1. B1 ZrC: B3LYP shear modulus (isotropic average) 171 GPa, polycrystalline Young's modulus E 409 GPa, effective isotropic Poisson ratio 0.195, stiffness matrix element C11 451 GPa, stiffness matrix element C12 110 GPa, stiffness matrix element C13 110 GPa; vs experiment: shear modulus = 170 GPa (cubic, 293 K, polycrystal average from single-crystal data), Young's modulus = 400 GPa (B1), Poisson's ratio = 0.19 (298 K), C11 = 472 GPa (single crystal, 298 K, carbon-deficient, ZrC0.89 to ZrC0.94), C12 = 100 GPa (roughly, at room temperature, from phonon dispersion curves)
2. chalcopyrite AgGaTe2: vdW-DF2 E_f -0.29 eV per atom; vs experiment: formation enthalpy = -140.2 kJ/mol
3. calomel (HgCl): PBEsol, harmonic, on the crystal relaxed again in that highest Γ phonon frequency (with NAC) 280 cm^-1
4. MnP-type PtGe [Pnma]: rev-vdW-DF2 E_f -0.45 eV per atom; vs experiment: formation enthalpy = -91 kJ/mol (by direct synthesis calorimetry)
5. bertrandite (Be4Si2O7(OH)2), structure relaxed at the r²SCAN level: AFQMC, under hydrostatic pressure (remark: in a supercell of 34 atoms, carried to the infinite crystal by the RPA) compression modulus 73 GPa; vs experiment: bulk modulus = 70 GPa (bertrandite, single crystal, isothermal, static compression)
6. cubic TaN: optB86b-vdW volume 10.6 Å³ per atom; vs experiment: TaN (P6/mmm): volume = 11.31 Å³/atom (diffraction)
7. CdCr2Se4 spinel: B3LYP θD 273 K; vs experiment: Debye temperature = 360 K (spinel, 90 K)
8. ilmenite FeTiO3: PBE, under hydrostatic pressure compression modulus 180 GPa; vs experiment: bulk modulus = 177 GPa (ilmenite, isothermal, K' fixed at 4, high-pressure X-ray diffraction)
9. iron pyrite (FeS2), structure relaxed at the r²SCAN level: r²SCAN with independent particles and r²SCAN's gap (remark: at long wavelengths) refraction index 3.90, birefringence 0.000; vs experiment: refractive index = 2.5 (pyrite type, at 496 nm)
10. NaCl-type NaI: r²SCAN+rVV10 (remark: of the electrons alone, at long wavelengths) refraction index 1.79, birefringence 0.000; vs experiment: refractive index = 1.775 (NaCl type, at 589 nm, 291 K)
11. zircon-type HoPO4: BLYP E_f -3.07 eV per atom; vs experiment: formation enthalpy = -1972 kJ/mol, or -3.406 eV/atom (powder, 298.15 K, oxide-melt solution calorimetry)
12. La4Ni3O10 [Cmce]: PBE+U net spin moment 0.24 Bohr magnetons per atom